formula & symmetry & case & expt. & theory & remark & result \\
\hline
SC16 aluminum arsenide & - & - & AlAs (F-43m): smallest direct gap = 3.0 eV (298 K) & PBE0 & - & calculated minimum direct energy gap 1.767 eV \\
HfN₃Ti₂ & #15 & - & - & RPBE & - & ΔEf -1.7 eV per atom \\
BaO₆PbTi₂ & #25 & - & - & AM05 & doubtful: it relaxed to a cell whose proportions differ from the given one's by over 8% & conduction-band effective mass 0.70 m0 \\
Se₃TeW₂ & #156 & +0.5% biaxial strain parallel to (0001) & - & rev-vdW-DF2 & - & strain perpendicular to the (0001) plane -0.232 % \\
NbW₃ & #65 & +1.5% biaxial strain parallel to (001) & - & DFT-PBEsol & - & calculated band gap Eg 0.0 eV \\
InGa3Se3S & P3m1 & +0.8% biaxial strain in the (0001) plane & - & DFT (LDA) & - & mean atomic volume 24 Å³ per atom \\
Zn2SiO4 & I-42d & -1.5% biaxial strain in the (001) plane & unstrained Zn2SiO4 (R-3): volume = 12.46 Å³/atom (diffraction) & DFT-PBE & - & mean atomic volume 12 Å³ per atom \\
elpasolite AlH₆LiNa₂ & - & -1% axial strain in the [110] direction & - & PET-OMAD-S (machine-learned potential) & - & E(ε) − E(0) 0.217 meV per atom; uniaxial stress (+ tensile, − compressive) -0.726 GPa \\
HoLiSe₂ & #166 & - & - & PET-OMat-S (machine-learned potential) & - & mean atomic volume 23 Å³ per atom \\
LaNb₂O₈Y & #3 & -0.75% biaxial strain parallel to (100) & - & PET-OMat-S (machine-learned potential) & - & E(ε) − E(0) 1.104 meV per atom; average in-plane stress (σxx + σyy)/2 (tensile > 0) -1.755 GPa \\
Fe3Pd5 & Pm & - & - & MACE-MPA-0 (machine-learned potential) & - & lowest optical phonon frequency at Γ (imaginary shown as negative) 61.95 cm^-1 \\
AlGa₂N₄Sc & #111 & - & - & DFT-r2SCAN & - & conduction-band effective mass 0.27 m0 \\
CdO₂Zn & #115 & - & - & r²SCAN+D3(BJ)-ATM & - & lowest optical phonon frequency at Γ (imaginary shown as negative) 95.64 cm^-1 \\
Al₃IrMn₃Sn & #187 & - & - & MACE-MPA-0 (machine-learned potential) & - & bulk elastic modulus 102 GPa \\
CsCl-type CuZr & - & - & - & WC & - & DOS within ~0.2 eV of EF 1.363 states/eV per atom; ⟨vF⟩ 2.986 10⁵ m/s \\
barium titanium sulfide & #221 & - & - & DFT-PBE & - & DOS within ~0.2 eV of EF 0.234 states/eV per atom; ΔE (vs. Amm2 phase) 6.43 meV per atom \\